Computed values

1. K2AlF5 (P4/mmm): HSE06 hybrid DFT B (HSE06) 28 GPa, modulus of rigidity from HSE06 15 GPa, elastic modulus E at the HSE06 level 39 GPa
2. LaAuSn (F-43m, no. 216): HSE06 hybrid DFT B (HSE06) 75 GPa, modulus of rigidity from HSE06 34 GPa, elastic modulus E at the HSE06 level 89 GPa
3. NaAuF4 (I4/mcm): HSE06 hybrid DFT B (HSE06) 31 GPa, modulus of rigidity from HSE06 15 GPa, elastic modulus E at the HSE06 level 39 GPa
4. Be6B2O9 (P1, no. 1): HSE06 hybrid DFT B (HSE06) 221 GPa, modulus of rigidity from HSE06 165 GPa, elastic modulus E at the HSE06 level 396 GPa
5. BiIrSe (Pca21, no. 29): HSE06 hybrid DFT B (HSE06) 137 GPa, modulus of rigidity from HSE06 83 GPa, elastic modulus E at the HSE06 level 208 GPa
6. NaPd2AlO6 (P-31m): HSE06 hybrid DFT B (HSE06) 68 GPa, modulus of rigidity from HSE06 33 GPa, elastic modulus E at the HSE06 level 86 GPa
7. Li2SrCaN2 (P-4m2, no. 115): HSE06 hybrid DFT B (HSE06) 65 GPa, modulus of rigidity from HSE06 35 GPa, elastic modulus E at the HSE06 level 89 GPa
8. CsNO3 (R3m, no. 160): HSE06 hybrid DFT (remark: relaxed again to a c axis 33% longer than its try's) B (HSE06) 11 GPa, modulus of rigidity from HSE06 5 GPa, elastic modulus E at the HSE06 level 12 GPa; vs lab value: CsNO3 (P31): bulk modulus 19.2 GPa
9. scheelite LiYF4: HSE06 hybrid DFT B (HSE06) 85 GPa, modulus of rigidity from HSE06 36 GPa, elastic modulus E at the HSE06 level 93 GPa; vs lab value: bulk modulus 80 GPa (equation-of-state fit to experimental data), shear modulus 32 GPa, Young's modulus 75 GPa
10. NaNiBO3 (P213, no. 198): HSE06 hybrid DFT B (HSE06) 65 GPa, modulus of rigidity from HSE06 30 GPa, elastic modulus E at the HSE06 level 78 GPa
11. PbCdO3 (R-3, no. 148): HSE06 hybrid DFT B (HSE06) 133 GPa, modulus of rigidity from HSE06 42 GPa, elastic modulus E at the HSE06 level 113 GPa
12. paratellurite (TeO2): HSE06 hybrid DFT B (HSE06) 31 GPa, modulus of rigidity from HSE06 26 GPa, elastic modulus E at the HSE06 level 61 GPa; vs lab value: bulk modulus 48.7 GPa (single crystal, resonant ultrasound down to 10 K), shear modulus 20.15 GPa (tetragonal, 298 K, Hill average from single-crystal constants, ultrasonic pulse), Young's modulus 45 GPa
13. MgPdF6 (R-3, no. 148): HSE06 hybrid DFT B (HSE06) 30 GPa, modulus of rigidity from HSE06 31 GPa, elastic modulus E at the HSE06 level 69 GPa
14. ordered Hg0.5Cd0.5Te (R3m, no. 160): HSE06 hybrid DFT B (HSE06) 40 GPa, modulus of rigidity from HSE06 16 GPa, elastic modulus E at the HSE06 level 43 GPa